Calculated properties

Hf6C5 in C2/m, No. 12, (131) face | r²SCAN (remark: on (131), O next to Hf, H to C and Hf) | r²SCAN barrier height ΔE‡ for dissociating adsorbed H2O: 0.20 eV | energy of the H2O dissociation transition state with the r2SCAN functional: -0.707 eV
MoGeAs in C2/m, No. 12, (20-1) face | r²SCAN | specific surface energy: 1.01 J/m2
full-Heusler Ni2NbGa, (110) face, no spin | r²SCAN | work function φ: 4.38 eV
Ca2MgPd2 in Immm, No. 71 | r²SCAN | average volume per atom: 22.6 Å³ per atom
Sr2ZnMoO6 in P21/c, No. 14 | a search for surface states (r2SCAN) (remark: may differ on a face or cut of like energy) | calculated combined extension of occupied and unoccupied surface states into the gap: 0.41 eV | calculated extent of occupied surface states into the band gap: 0.41 eV | calculated extension of empty surface states into the gap from the conduction band edge: 0.00 eV
Be2GeSiN4 in Pc, No. 7 | r²SCAN | average volume per atom: 8.8 Å³ per atom
Zn2SeS in P-4m2, No. 115 | the study of doping limits (r2SCAN+rVV10, against HSE06's band edges) | n-type dopability limit below the conduction-band minimum (CBM): 0.05 eV | p-type Fermi level limit above E_v: -0.45 eV | minimum of the electron and hole doping limits: -0.45 eV
Co4Ni5 in I4/mmm, No. 139, (301) face | RPBE | RPBE E_ads(H2O, molecular): -0.12 eV
GaAl3N4 in Pm, No. 6 | HSE | calculated direct band gap: 4.96 eV; vs observed: Al0.75Ga0.25N (alloy, wurtzite, P63mc): band gap 5.25 eV (film, 300 K, deep-UV photoluminescence)
Hf2Al4C5 in R-3m, interstitial Ga | r²SCAN (remark: with one Al atom pushed out of its site) | volume change on inserting one Ga atom: 7.3 Å3
Y2Zn5Si in P21/m, No. 11, (211) face | r2SCAN+rVV10 | work function φ: 3.97 eV
Pb3Se4 in R-3m, (11-23) surface | r2SCAN+rVV10 | work function φ: 4.69 eV